Calculated properties

Experiment gives AlN (P63mc) a band gap of 5.9 eV (hexagonal, 293 K). wurtzite AlN was studied in revPBE+D3(BJ), where its theoretical band-gap energy equals 4.3 eV. Within DFT (PBE), a (010) slab of TiMo (~12 Å thick ({110} of the parent cubic lattice), outermost Ti replaced by Ta) is found to have a theoretical band-gap energy of 0.0 eV. Within PBE0@PBE, an atomically thin sheet of Hf3S5Te is found to have a theoretical band-gap energy of 2.4 eV. A (11-20) slab of LiSn2As2 (approximately 8 Å thick, with Zn on the outermost Sn sites) was studied in DFT (PBEsol), where its theoretical band-gap energy equals 0.2 eV. Within DFT-LDA, InAl4GaAs6 in P3m1 is found to have a theoretical band-gap energy of 0.5 eV. The (110) surface of Ta2GaAl in Pmmm (11.6 Å film) was studied in DFT (PBE), where its theoretical band-gap energy equals 0.0 eV. In experiments on In0.5Al0.5N (alloy, wurtzite, P63mc), the optical gap is 2.56 eV (film, sputtered on sapphire, degenerate n-type 10^20-10^21 cm-3, Burstein-Moss shifted). Within BLYP, ordered In0.5Al0.5N in Cm, No. 8 is found to have a theoretical band-gap energy of 1.3 eV. Hg6MgZnS6Se2 in Cm, No. 8 was studied in DFT (PBEsol), where its theoretical band-gap energy equals 0.0 eV. Within HSE06 hybrid DFT, ordered AlP0.5Sb0.5(11-20) surface in R3m, No. 160 (slab thickness = 8.2 Å) is found to have a theoretical band-gap energy of 1.5 eV. In4AlP3Sb2(11-20) surface in R3m, No. 160 (slab thickness = 4.3 Å) was studied in DFT (PBEsol), where its theoretical band-gap energy equals 1.6 eV. Within DFT (PBE), PdAu(110) surface in P4/nmm, No. 129 (slab thickness = 6.1 Å) is found to have a theoretical band-gap energy of 0.0 eV. An atomically thin sheet of BiSb3Te4Se2 was studied in HSE06 hybrid DFT, where its theoretical band-gap energy equals 1.1 eV. HfNF in P-1, No. 2 was studied in HSE06@PBE, where its theoretical band-gap energy equals 4.2 eV. ordered PbGe0.5Sn0.5 in Pmm2, No. 25 was studied in revTPSS, where its theoretical band-gap energy equals 0.0 eV. In experiments on Cd0.5Zn0.5S0.5Se0.5 (wurtzite, P63mc), the band gap is 2.45 eV (film, 300 K, optical transmission). Within DFT (PBE), CdZnSSe in P3m1 is found to have a theoretical band-gap energy of 0.6 eV. Within DFT-LDA, thortveitite-type Sc2Si2O7(110) surface (slab thickness = 15.2 Å) is found to have a theoretical band-gap energy of 4.0 eV.